Q: What does HSE06+D3(BJ) give for BiAsTe2S in P2/m (on the lattice of BiSbTe2S)?
A: The calculated E_g^dir is 0.410 eV.

Task: estimate the HSE03 result for Ag1 La2 Mg3 in No. 25.
Answer: D(E) averaged from about 0.4 eV below to about 0.4 eV above E_F 0.731 states/eV per atom

When unstrained ZnS (4-layer polytype, P63mc) is measured, the volume is 19.81 Å³/atom (diffraction).
Task: estimate the Stillinger-Weber (force field) result for 4H-ZnS (ε_[11-20] = -2.4%, uniaxial).
Answer: volume 19.6 Å³ per atom

Q: What does PET-MAD-S 1.6 (machine-learned potential) give for H1 Sb1 Sr2 in No. 129?
A: The G_H is 22.17 GPa, the VRH-averaged elastic modulus E is 55.18 GPa, the elastic constant C11 is 69.91 GPa, the elastic constant C12 is 19.56 GPa, the elastic constant C13 is 13.99 GPa and the elastic constant C33 is 90.15 GPa.

Task: estimate the DFT-PBEsol result for Ba2 F6 Pb1 in No. 71.
Answer: conduction-band effective mass 0.95 m_e

Q: What does GAM give for Au1 Ni1 Ru4 in No. 123?
A: The lowest zone-center optical phonon frequency (negative if imaginary) is 68.34 cm-1.

Task: estimate the r²SCAN+rVV10 result for Al1 Cl6 Ru1 in No. 166 (ε_[0001] = +2%, uniaxial) (remark: not the ground state).
Answer: highest spin moment of any atom 0.765 μB, strain energy E_s 2.646 meV/atom and tension-positive uniaxial stress 1.418 GPa

Measurements on O3 Si1 Sr1 (hexagonal O3 Si1 Sr1) find a density of 3.65 g/cm³ (single crystal).
Task: estimate the DFT-r2SCAN result for O3 Si1 Sr1 in No. 19.
Answer: density 3.824 g/cc, average nearest-neighbor distance ⟨d_NN⟩ 1.783 Å, a-axis length 4.415 Å, unit cell dimension b 5.367 Å, unit-cell edge length c 12.00 Å and ⟨d_NN⟩ (Sr site, 7-fold coordination) 2.665 Å